AgAuGa₂Se₄ (I4̄, no. 82) by HSE → volume 24.9 Å³/atom
Na₂SrPbI₆ (R3, no. 146) by HSE06+BSE → exciton binding energy (lowest direct state) 0.702 eV, lowest bright exciton energy 3.544 eV, 589 nm refractive index with excitonic contributions included 2.350
SrLa₂Zn₃ (P4/mmm, no. 123) by PET-MAD-S 1.6 (machine-learned potential) → lowest Γ-point phonon frequency excluding acoustic modes (imaginary reported as negative) 47.37 cm^-1
beta″-MgAl₃ by PBEsol+SOC → volume 17.4 Å³/atom
BaCo2Si2 (I4/mmm) by DFT-LDA (remark: doubtful: it includes the strain energy of another functional's geometry) → ΔH_f -0.56 eV atom⁻¹
MgCd2HgSe4 (I-42m), -2.4% biaxial strain in the (001) plane by GGA-PBEsol → volume 27.3 Å³/atom
TiTe2 (P63/mmc) by vdW-DF3-opt2 → volume 26.5 Å³/atom; vs measured: TiTe2 (P-3m1): volume 26.76 Å³/atom (diffraction)
CrB-type yttrium monosilicide (Cmcm, no. 63), (100)-plane biaxial strain: +3% by GGA-PBEsol → volume 21.9 Å³/atom
Y₂CuO₂ (I4/mmm, no. 139), constrained to the Y₂AuO₂ lattice by r²SCAN+D3(BJ) → DOS within ~0.2 eV of E_F 0.195 states/eV per atom
MgScNiCu (F4̄3m, no. 216) by r²SCAN → electron-phonon resistivity at 300 K 11.4 uOhm cm
rock-salt lead monoselenide, applied [110]–[001] shear of +4.5% by M11 → calculated E_g (direct) 4.783 eV; vs measured: unstrained PbSe (rocksalt, Fm-3m): smallest direct gap 0.29 eV (300 K, direct)
Au₂B (Pnnm, no. 58), constrained to the Pt₂B lattice by GGA-PBEsol → DOS within ~0.2 eV of E_F 0.463 states/eV per atom
ordered In₀.₄Al₀.₆Sb (Imm2, no. 44) by PET-MAD-S 1.6 (machine-learned potential) → Θ_D (elastic) 231.0 K
SrIn₅ (F4̄3m, no. 216) by GGA-PBEsol → ΔH_f -0.19 eV atom⁻¹
Zr2Se3Te (P3m1) by r²SCAN+D3(BJ) → ΔH_f -1.44 eV atom⁻¹
BaLa₂SnO₆ (R3, no. 146), uniaxial strain ∥ [0001]: -3% by GGA-PBEsol → volume 16.3 Å³/atom